Computed values

SrAgZn2Si2 (P-3m1, trigonal) by HSE → volume 19.7 Å³/atom
rock-salt ScS (Fm-3m), -0.75% uniaxial strain along [001] by optB86b-vdW → volume 17.3 Å³/atom; vs measured: unstrained ScS (Fm-3m): volume 17.23 Å³/atom (diffraction)
AgAl3As2Se2 (P-4m2, tetragonal) by GGA-PBEsol (remark: doubtful) → one-third of the trace of the high-frequency dielectric tensor 8.385, mean long-wavelength refractive index 2.896
LaLuV2O8 (I-4m2, tetragonal), (001)-plane biaxial strain: +1% by PET-MAD-S 1.6 (machine-learned potential) → E_strained − E_unstrained 1.794 meV per atom, ⟨σ∥⟩ (tension positive) 2.014 GPa
AgGeP (R3m, rhombohedral) by HSE → calculated energy band gap 0.00 eV
Pd8Si3Ge (I4mm) by r²SCAN → E_form -0.59 eV per atom
LiSr2LaSe4 (P2/m) by HSE → calculated energy band gap 2.25 eV
Ti4RhCu (Cmmm, orthorhombic) by HSE → volume 15.2 Å³/atom
GaAlP2 (P-4m2), at 4.5 GPa by PBEsol+D3(BJ) → volume 19.2 Å³/atom
MnCo5P (P4/mmm, tetragonal) by r²SCAN (remark: doubtful) → volume 11.5 Å³/atom
ZrS3 (P21/m, monoclinic), under uniaxial strain of +3% in the [010] direction by r²SCAN+D3(BJ) → E_strained − E_unstrained 8.165 meV per atom, uniaxial stress (tension positive) 4.119 GPa
CrMoAu10 (C2/m) by PET-OMat-S (machine-learned potential) → E_form 0.12 eV per atom
Rb3InH6 (Fm-3m) by PET-OMat-S (machine-learned potential) → E_form -0.07 eV per atom
NiAs-type BaO (P63/mmc), +2.4% uniaxial strain along [1-100], other dimensions held by PET-OMat-S (machine-learned potential) → E_strained − E_unstrained 3.615 meV per atom, uniaxial stress (tension positive) 2.252 GPa
MgAuZn2Se4 (I-42m, tetragonal), (001)-plane biaxial strain: -1.2% by LDA → D(E) averaged from about 0.2 eV below to about 0.2 eV above EF 0.553 states/eV per atom
AsBi3P2 (Cm, monoclinic) by r²SCANh → calculated energy band gap 0.67 eV